DFT results

When Rb6Mn7F20 in No. 12 is calculated with r2SCAN+U, the density is 4.01 g/cm³ and the energy above competing phases is 44 meV/atom.
We ran HSE06 on Ga2SnSi2Te3 in R3m and found that its calculated least direct gap is 1.09 eV.
We ran HSE06 on vacancy-ordered double perovskite Cs2SnBr6 in No. 225 and found that its calculated least direct gap is 2.17 eV.
We ran r2SCAN+rVV10 on AgCaScTe3 in Cmcm and found that its density is 5.79 g/cm³, its energy above competing phases is 61 meV/atom and its cohesive energy is 4.05 eV/atom.
When CsAuO2 in No. 63 (start: r²SCAN) is calculated with GW (G0W0@r2SCAN), the calculated band gap is 4.04 eV.
We ran PBE on Ta4MoOs3 in No. 229 and found that its calculated band gap is 0.00 eV.
We ran r2SCAN on NaNiMnO4 in R-3m and found that its volume is 10.2 Å³/atom.
When BaSrMn2As4 in Pmn21 is calculated with r2SCAN, the calculated band gap is 0.00 eV.
When Rb3AlO3 in No. 12 is calculated with r2SCAN+rVV10, the density is 4.13 g/cm³, the energy above competing phases is -62 meV/atom and the cohesive energy is 4.28 eV/atom.
We ran r2SCAN on SrNi2PtO6 in No. 5 and found that its net magnetic moment is 0.00 μB/atom.
Measurements on Ca2RuO4 (S-Pbca (insulating)) find an ordered moment of 1.3 μB (for Ru, neutron powder diffraction). When Ca2RuO4 in P21/c is calculated with r2SCAN (remark: the magnetic order is undecided), the largest atomic moment is 1.12 μB, the magnetisation is 0.27 T, the size of the spin polarisation at Fermi level is 100 % and the lead of parallel spins over the best other order is 1 meV per magnetic atom.
When KLiSi2O5 in P21 is calculated with r2SCAN, the formation energy is -2.78 eV/atom.
We ran r2SCAN+rVV10 on CuCoO2(OH)2 in No. 26 and found that its bulk modulus is 142 GPa.
We ran HSE06 on Li2CuGaP2 in No. 115 and found that its calculated band gap is 1.38 eV.
When Cr3O2F4 in No. 92 is calculated with r2SCAN+rVV10, the density is 4.43 g/cm³, the energy above competing phases is 107 meV/atom, the cohesive energy is 4.95 eV/atom and the states at Fermi level is 0.39 per eV per atom.
When WOCl4 in No. 79 is calculated with r2SCAN+rVV10, the calculated band gap is 2.11 eV.
When PbMnO3 in No. 166 is calculated with r2SCAN+U, the largest atomic moment is 2.58 μB, the magnetisation is 0.52 T and the lead of parallel spins over the best other order is 3 meV per magnetic atom.
When Li3CrH2O2 in No. 139 is calculated with r2SCAN, the net magnetic moment is 0.00 μB/atom.
We ran r2SCAN+U on CaSnF6 in No. 148 and found that its net magnetic moment is 0.00 μB/atom.
We ran HSEsol on LaAcSe2I2 in No. 166 and found that its calculated least direct gap is 3.68 eV, its density is 5.49 g/cm³ and its energy above competing phases is 48 meV/atom.
When NaNiAsO4 in No. 148 is calculated with r2SCAN+U, the calculated band gap is 3.66 eV.
We ran r2SCAN on Ta3Ir3Ge2C in No. 193 and found that its net magnetic moment is 0.00 μB/atom.
We ran PBE0 on Sr2LuSbO6 in P21/c and found that its band gap by PBE0 is 6.27 eV.
Experimentally, ZnO (P63mc) has a band gap of 3.37 eV (wurtzite). We ran DD-r2SCANH with spin-orbit coupling on wurtzite ZnO in P63mc and found that its calculated band gap is 3.29 eV.
We ran r2SCAN on Rb3Ir4Te8 in No. 166 and found that its volume is 31.2 Å³/atom.
We ran G0W0 with the Bethe-Salpeter equation (from r2SCAN) on RbTaCl6 in No. 15 and found that its calculated optical gap by G0W0 and the Bethe-Salpeter equation is 3.46 eV, its energy of the lowest direct exciton by G0W0 and the Bethe-Salpeter equation is 3.46 eV and its calculated binding energy of the exciton that the optical gap counts is 1.67 eV.
When Ba2O in No. 72 is calculated with PBE, the volume is 49.4 Å³/atom.
We ran r2SCAN on RbMgZr2F11 in No. 8 and found that its formation energy is -3.90 eV/atom.
We ran HSEsol on Rb2CuRhCl6 in No. 164 and found that its calculated band gap is 2.07 eV.
When Ta3Re in Fm-3m is calculated with r2SCAN, the net magnetic moment is 0.00 μB/atom.
When LaPtGe in No. 109 is calculated with PBE, the net magnetic moment is 0.00 μB/atom.
We ran HSE06 on SmSI in R-3m (remark: 4f levels left out) and found that its calculated least direct gap is 3.56 eV.